First-principles data

| Crystal | Space group | Case | experimental value | Functional | Remark | Result |
|---|---|---|---|---|---|---|
| LaOs3Sn2 | P6/mmm | - | - | WC | - | density of states within about 0.2 eV of the Fermi level 1.176 states/eV per atom |
| cubic NiPSc | F-43m, #216 | - | - | mBJ | - | theoretical smallest direct gap 1.282 eV |
| trigonal MgS4Te2Zn5 | P3m1, #156 | under biaxial strain of +4.5% in the (0001) plane | - | GLLB-SC | - | theoretical band gap 1.25 eV |
| MoAl5 | P6322 | +2% uniaxial strain along [0001], other dimensions held | - | EAM (force field) | - | energy relative to the unstrained cell 2.078 meV/atom; uniaxial stress, positive in tension 1.897 GPa |
| cinnabar HgTe | P3121 | - | HgTe (zincblende, F-43m): density 8.12 g/cm³ (calculated from unit cell) | PBEsol | - | lattice constant a 4.516 Å; lattice constant c 10.17 Å; density 9.104 g/cm³; mean distance to the nearest neighbour 2.743 Å |
| orthorhombic As4CrEu2Mn | Imm2, #44 | - | - | PET-OMat-S (machine-learned potential) | - | energy of formation -0.68 eV/atom |
| tetragonal rutile O2Sn | - | - | band gap 3.5 eV (rutile) | HSE06@PBE | - | theoretical smallest direct gap 2.717 eV |
| tetragonal CoNiRuSi6 | I4mm, #107 | - | - | PET-OMat-S (machine-learned potential) | without LO-TO splitting | top optical phonon 361 cm-1 |
| tetragonal As2Co2La | I4/mmm, #139 | under biaxial strain of +3% in the (001) plane | unstrained As2Co2La (I4/mmm): a = 4.044, c = 10.52 Å (298 K, diffraction) | PBEsol | - | lattice constant a 4.148 Å; lattice constant c 9.882 Å; density 7.944 g/cm³; mean distance to the nearest neighbour 2.525 Å; shortest distance from As to its first shell of neighbours 2.350 Å; longest distance from As to its first shell of neighbours 2.350 Å |
| trigonal C4MoSi3 | P3m1, #156 | - | - | GFN1-xTB (tight binding) | - | elastic constant C33 317.9 GPa; elastic constant C44 47.09 GPa; Poisson's ratio (Hill average) 0.323; longitudinal speed of sound in a polycrystal 7.988 km/s; transverse speed of sound in a polycrystal 4.086 km/s; elastic Debye temperature 595.2 K |
| Mo2Si5C7 | R3m | - | - | PET-OMAD-S (machine-learned potential) | - | volume 11.0 Å³/atom |
| tetragonal Ba3HfO9Ti2 | P4mm, #99 | - | - | PBE | - | energy of formation -3.16 eV/atom |
| monoclinic AlO3Sc | C2/m, #12 | under biaxial strain of -1.5% in the (001) plane | unstrained AlO3Sc (Pnma): volume 9.30 Å³/atom (283 K, diffraction) | rigid-ion Morse (force field) | - | volume 10.2 Å³/atom |
| cubic BiCl6Cs2Tl | Fm-3m, #225 | - | - | SevenNet-l3i5 (machine-learned potential) | - | volume 38.8 Å³/atom |
| trigonal CdFMgN | P3m1, #156 | - | - | HSE06 | - | theoretical band gap 0.24 eV |
| PtNi6Al | P4/mmm | - | - | PET-OMat-S (machine-learned potential) | - | volume 11.7 Å³/atom |
| monoclinic O5SnW | Cm, #8 | - | - | PBEsol | doubtful | hole mass (harmonic mean over directions) 5.515 m_e |
| orthorhombic CoPd | Cmmm, #65 | - | - | PBEsol | - | density 10.84 g/cm³; mean distance to the nearest neighbour 2.521 Å; lattice constant a 5.248 Å; lattice constant b 10.51 Å; lattice constant c 3.673 Å; mean distance from the Pd site to its 12 nearest neighbours 2.636 Å |
| orthorhombic BKO6Si2 | P2_12_12_1, #19 | +1.5% uniaxial strain parallel to [001] | unstrained BKO6Si2 (P212121): volume 12.23 Å³/atom (diffraction) | PET-OMat-S+D3(BJ) (machine-learned potential) | - | volume 12.5 Å³/atom |
| BiSbTe3 | - | nanosheet, +1.5% in-plane uniaxial strain perpendicular to the shortest lattice vector | - | LDA | - | theoretical smallest direct gap 0.835 eV |
| hexagonal GaTlY | P-62m, #189 | - | - | SevenNet-l3i5 (machine-learned potential) | - | lowest optical phonon at the zone centre (negative if imaginary) 34.58 cm⁻¹ |
| monoclinic ordered Ga0.5Al0.5BN2 | Cm, #8 | +1.5% uniaxial strain parallel to [001] | - | PBEsol | - | static permittivity 10.6 |
| tetragonal ordered PtGe0.5Si0.5 | P4mm, #99 | - | - | MS2 | - | theoretical band gap 0.00 eV |
| orthorhombic CoFe3 | Cmmm, #65 | -1.5% uniaxial strain parallel to [010] | - | PBE | - | volume 11.4 Å³/atom |